AgAl$_{4}$ (#166), -2.4% uniaxial strain along [1-100] / PET-OMat-S (machine-learned potential) / mean atomic volume: 16.5 Å³/atom
Li$_{2}$TeBr$_{6}$ (#148) / vdW-DF-cx / mean atomic volume: 26.5 Å³/atom
Cs$_{2}$InF$_{5}$ (#123), +0.75% biaxial strain in the (001) plane / GGA-PBEsol / mean atomic volume: 23.4 Å³/atom
blue gold (AuIn$_{2}$), -1.5% biaxial strain in the (110) plane / HISS+SOC / mean atomic volume: 22.8 Å³/atom; vs experiment: unstrained AuIn2 (Fm-3m): volume 22.91 Å³/atom (diffraction)
SnPtS$_{2}$Te$_{2}$ (#44), +1% uniaxial strain along [010] / PET-OMAD-S (machine-learned potential) / mean atomic volume: 25.6 Å³/atom
Mg2Sc2Pt3 (R-3m) / r2SCAN meta-GGA / mean atomic volume: 18.5 Å³/atom
Ta$_{2}$MoSe$_{4}$Te$_{2}$ (#156), +3% biaxial strain in the (0001) plane / rVV10 / mean atomic volume: 25.8 Å³/atom
GeSn$_{6}$C (#160), at 8 GPa / GGA-PBEsol / mean atomic volume: 25.2 Å³/atom